{"compound": "orthorhombic KNaCa2F2Br4", "space_group": "Amm2", "method": "DFT-PBEsol", "remark": "without LO-TO splitting", "highest phonon wavenumber at q = 0 (without LO–TO splitting) [1/cm]": 430}
{"compound": "triclinic CdScAlSe3Te", "space_group": "P1", "method": "MACE-MPA-0 (machine-learned potential)", "remark": "without LO-TO splitting", "highest phonon wavenumber at q = 0 (without LO–TO splitting) [1/cm]": 306}
{"compound": "NbAgRu", "space_group": "P63/mmc", "system": "on the lattice of NbCuAg", "method": "DFT-r2SCAN", "remark": "without LO-TO splitting", "highest phonon wavenumber at q = 0 (without LO–TO splitting) [1/cm]": 278}
{"compound": "cubic PdGaSn intermetallic", "space_group": "F-43m", "method": "HSE03", "remark": "without LO-TO splitting", "highest phonon wavenumber at q = 0 (without LO–TO splitting) [1/cm]": 161}
{"compound": "InB3As2Sb2", "space_group": "P-4m2", "method": "DFT-PBEsol", "remark": "without LO-TO splitting", "highest phonon wavenumber at q = 0 (without LO–TO splitting) [1/cm]": 608}
{"compound": "YScZnIn", "space_group": "F-43m", "method": "SevenNet-l3i5 (machine-learned potential)", "remark": "without LO-TO splitting", "highest phonon wavenumber at q = 0 (without LO–TO splitting) [1/cm]": 141}
{"compound": "In4P2AsSb", "space_group": "P3m1", "method": "DFT-r2SCAN", "remark": "without LO-TO splitting", "highest phonon wavenumber at q = 0 (without LO–TO splitting) [1/cm]": 320}
{"compound": "tetragonal Rh2PtIn intermetallic", "space_group": "I4/mmm", "method": "DFT-PBEsol", "remark": "without LO-TO splitting", "highest phonon wavenumber at q = 0 (without LO–TO splitting) [1/cm]": 221}
{"compound": "orthorhombic Nb5Mo intermetallic", "space_group": "Cmmm", "system": "-3.6% uniaxial deformation along [010]", "method": "HSEsol", "remark": "doubtful: differences from other cells or methods may come from unequal k-meshes, smearings or other settings; without LO-TO splitting", "highest phonon wavenumber at q = 0 (without LO–TO splitting) [1/cm]": 245}
{"compound": "tetragonal Hf4GaSi (hafnium gallium silicide)", "space_group": "I422", "method": "MACE-MPA-0 (machine-learned potential)", "remark": "without LO-TO splitting", "highest phonon wavenumber at q = 0 (without LO–TO splitting) [1/cm]": 223}
{"compound": "AuPd", "space_group": "Pmmn", "method": "DFT-r2SCAN", "remark": "without LO-TO splitting", "highest phonon wavenumber at q = 0 (without LO–TO splitting) [1/cm]": 184}
{"compound": "trigonal ZnO (zinc oxide)", "space_group": "P3m1", "method": "DFT-PBEsol", "remark": "without LO-TO splitting", "highest phonon wavenumber at q = 0 (without LO–TO splitting) [1/cm]": 538, "experiment": "ZnO (P63mc): highest zone-centre phonon 552 cm⁻¹ (the silent B1 mode, at 10 K, by inelastic neutron scattering, on a single crystal)"}
{"compound": "trigonal LaAuCdSb2 (lanthanum gold cadmium antimonide)", "space_group": "P3m1", "method": "DFT-r2SCAN", "remark": "without LO-TO splitting", "highest phonon wavenumber at q = 0 (without LO–TO splitting) [1/cm]": 150}
{"compound": "trigonal TaWSi2C4", "space_group": "P3m1", "method": "DFT-r2SCAN", "remark": "without LO-TO splitting", "highest phonon wavenumber at q = 0 (without LO–TO splitting) [1/cm]": 825}
{"compound": "In4As2PSb", "space_group": "I-4", "system": "+2% biaxial strain in the (001) plane, other dimensions held", "method": "DFT-r2SCAN", "remark": "without LO-TO splitting", "highest phonon wavenumber at q = 0 (without LO–TO splitting) [1/cm]": 278}
{"compound": "rhombohedral LaTeF", "space_group": "R-3m", "method": "DFT-r2SCAN", "remark": "without LO-TO splitting", "highest phonon wavenumber at q = 0 (without LO–TO splitting) [1/cm]": 354}